LiMnPO (space group Pmma) was studied in DFT (PBEsol), where its V/N equals 12.6 Å³/atom.
SrIr2In9 (space group P6/mmm) was studied in MACE-MPA-0 (machine-learned potential), where its V/N equals 24.9 Å³/atom.
Within r2SCAN meta-GGA, In2Ga2AsSb3 (space group No. 166) (uniaxial strain ∥ [0001]: -1.5%) is found to have a V/N of 24.6 Å³/atom.
Within SevenNet-l3i5 (machine-learned potential), Ag3TlZrS4 (space group P-43m) (+0.5% biaxial strain in the (001) plane) is found to have a V/N of 28.6 Å³/atom.
PbTe2 (space group No. 140) was studied in r²SCAN-L, where its V/N equals 34.0 Å³/atom.
Pd4Cd3Al (space group No. 139) was studied in vdW-DF-cx, where its V/N equals 16.1 Å³/atom.
Within r2SCAN meta-GGA, CaAuIn (space group No. 62) (at 2 GPa) is found to have a V/N of 23.3 Å³/atom. When CaAuIn (Pnma) at ambient pressure is measured, the volume is 23.72 Å³/atom (diffraction).
CuBeSe2 (space group No. 122) (uniaxial strain ∥ [110]: -0.5%) was studied in DFT (PBEsol), where its V/N equals 18.3 Å³/atom.
SrYAgSe3 (space group No. 63) (under biaxial strain of +1.5% in the (100) plane) was studied in DFT (PBEsol), where its V/N equals 25.2 Å³/atom.
CoPtCu5 (space group No. 160) was studied in r2SCAN meta-GGA, where its V/N equals 12.2 Å³/atom.
La2NiVO6 (space group R-3) (at 1.5 GPa) was studied in SevenNet-0 (machine-learned potential), where its V/N equals 12.1 Å³/atom.
La4Ir3Zn (space group Pmm2) (+1.5% uniaxial strain along [100]) was studied in r2SCAN meta-GGA, where its V/N equals 24.8 Å³/atom.
HfTe5 (space group Cmcm) (-3% uniaxial strain along [100]) was studied in r²SCAN+D3(BJ), where its V/N equals 32.9 Å³/atom. Experimentally, unstrained HfTe5 (Cmcm) has a volume of 32.95 Å³/atom (diffraction).
HfZrW2Si4 (space group No. 47) was studied in r²SCAN+SOC, where its V/N equals 15.8 Å³/atom.
LiNbIrAl (space group F-43m) was studied in DFT (PBEsol), where its V/N equals 14.3 Å³/atom.
Within HSE06 hybrid DFT, TaMoPt8 (space group Cmmm) is found to have a V/N of 15.3 Å³/atom.
Within GFN1-xTB (tight binding), Pb5SnZnSe7 (space group No. 160) (at 6 GPa) is found to have a V/N of 23.3 Å³/atom.
TiFeCoGe (space group No. 216) was studied in r²SCAN+rVV10, where its V/N equals 11.9 Å³/atom.
C40H60N2O6 (space group No. 2) was studied in PET-OMAD-S+D3(BJ) (machine-learned potential) (remark: doubtful: the cell isn't fully relaxed), where its V/N equals 7.7 Å³/atom. Experiment gives it a volume of 8.25 Å³/atom (120 K, diffraction).
Cs2Au2HfSe4 (space group No. 21) was studied in r2SCAN meta-GGA, where its V/N equals 31.1 Å³/atom.
PbHg2S2Se (space group No. 36) was studied in DFT (PBEsol), where its V/N equals 28.9 Å³/atom.
Within r2SCAN meta-GGA, rock salt MgTe (uniaxial strain ∥ [001]: -0.5%) is found to have a V/N of 26.2 Å³/atom. When unstrained MgTe (P63mc) is measured, the volume is 32.42 Å³/atom (diffraction).
Y2NiZn (space group No. 123) was studied in SevenNet-l3i5 (machine-learned potential), where its V/N equals 21.2 Å³/atom.
AlB5N6 (space group No. 156) (under biaxial strain of -1.2% in the (10-10) plane) was studied in DFT (PBEsol), where its V/N equals 6.5 Å³/atom.
PbCu3Te2Se2 (space group Fmm2) was studied in SevenNet-l3i5 (machine-learned potential), where its V/N equals 26.2 Å³/atom.
TiMn2S6 (space group C2/m) was studied in rev-vdW-DF2, where its V/N equals 18.1 Å³/atom.
NbC (space group P-6m2) was studied in TPSS, where its V/N equals 11.8 Å³/atom. Experiment gives NbC (Fm-3m) a volume of 11.16 Å³/atom (diffraction).
rock-salt YN (space group Fm-3m) (+1.6% biaxial strain in the (110) plane) was studied in HSE06 hybrid DFT, where its V/N equals 14.9 Å³/atom. In the lab, unstrained YN (Fm-3m) shows a volume of 14.50 Å³/atom (diffraction).
Li3Tl (space group Fm-3m) was studied in PET-OMat-S (machine-learned potential), where its V/N equals 18.6 Å³/atom. In experiments on it, the volume is 18.55 Å³/atom (diffraction).
Within PET-MAD-S 1.6 (machine-learned potential), ZrTa6C7 (space group No. 12) is found to have a V/N of 11.4 Å³/atom.
Within r2SCAN meta-GGA, Sr4Ca2SnGeSe8 (space group C2/m) is found to have a V/N of 28.4 Å³/atom.
Hf3CdHg2Ga6 (space group No. 12) (at 9 GPa) was studied in PET-MAD-S 1.6 (machine-learned potential), where its V/N equals 16.6 Å³/atom.